Simulation summary

Within DFT (r2SCAN), GaNi2Sb2 (space group P-3m1, #164) is found to have a bulk elastic modulus of 39 GPa.

ScGa5B6O18 (space group P-3, #147) was studied in DFT (r2SCAN), where its bulk elastic modulus equals 208 GPa.

Within DFT (r2SCAN), BaHo2PdO5 (space group P4/mbm) is found to have a bulk elastic modulus of 153 GPa.

Be2SiO4 (space group I-42d) was studied in DFT (r2SCAN), where its bulk elastic modulus equals 205 GPa. Measurements on Be2SiO4 (phenakite, R-3) find a bulk modulus of 201 GPa (high-pressure diffraction).

Within DFT (r2SCAN), NiLu2BaO5 (space group P4/mbm, #127) is found to have a bulk elastic modulus of 164 GPa.

Within DFT (r2SCAN), Ag5CuPd2 (space group P4/mmm, #123) is found to have a bulk elastic modulus of 126 GPa.

Within DFT (r2SCAN), BeHo2BaO5 (space group P4/mbm, #127) is found to have a bulk elastic modulus of 161 GPa.

Within DFT (r2SCAN), B1 barium monosulfide is found to have a bulk elastic modulus of 44 GPa. As measured, it has a bulk modulus of 55.1 GPa (diamond-anvil powder XRD).

Within DFT (r2SCAN), Pd3Sr (space group Pm-3m, #221) is found to have a bulk elastic modulus of 93 GPa.

Within DFT (r2SCAN), TiLa2CaO6 (space group R-3, #148) is found to have a bulk elastic modulus of 130 GPa.

antifluorite sodium monosulfide was studied in DFT (r2SCAN), where its bulk elastic modulus equals 31 GPa. When it is measured, the bulk modulus is 49.4 GPa (antifluorite, isothermal, literature value used as model input).

Sr-hardystonite (distrontium zinc disilicate) was studied in DFT (r2SCAN), where its bulk elastic modulus equals 98 GPa.

Within r2SCAN+rVV10, BPSe2S2 (space group P-4, #81) is found to have a bulk elastic modulus of 40 GPa.

Within DFT (r2SCAN), MoMgO3 (space group C2/m, #12) is found to have a bulk elastic modulus of 123 GPa.

Within DFT (r2SCAN), SnAl2GaZr2 (space group Pmma, #51) is found to have a bulk elastic modulus of 101 GPa.

AcB2P2O2N5 (space group Pmn21, #31) was studied in DFT (r2SCAN), where its bulk elastic modulus equals 162 GPa.

Within DFT (r2SCAN), Ga3Zr (space group I4/mmm, #139) is found to have a bulk elastic modulus of 109 GPa.

Within DFT (r2SCAN), HfOS (hafnium oxysulfide) (space group P213, #198) is found to have a bulk elastic modulus of 151 GPa.

Within DFT (r2SCAN), Zr12P13Se11 (space group Pmm2) is found to have a bulk elastic modulus of 43 GPa.

Within DFT (r2SCAN), tetragonal yttrium oxide fluoride is found to have a bulk elastic modulus of 136 GPa.

Within DFT (r2SCAN), B4 magnesium selenide is found to have a bulk elastic modulus of 50 GPa. Measurements on MgSe (Fm-3m) find a bulk modulus of 62.8 GPa (powder, energy-dispersive X-ray diffraction under pressure).

AlOF (space group Pmn21) was studied in DFT (r2SCAN), where its bulk elastic modulus equals 151 GPa.

IrPS (space group P21/c, #14) was studied in DFT (r2SCAN), where its bulk elastic modulus equals 204 GPa.

Within DFT (r2SCAN), GaLiSi2N4 (space group I-4, #82) is found to have a bulk elastic modulus of 198 GPa.